Simulation summary

[r²SCAN] vacancy-ordered double perovskite rubidium hexabromopalladate(IV): volume = 32.0 Å³ per atom; vs experiment: volume 27.94 Å³/atom (diffraction)
[HISS] cubic Au1 C1 Ti3 in Pm-3m: density of states within about 0.4 eV of the Fermi level = 0.270 states/eV per atom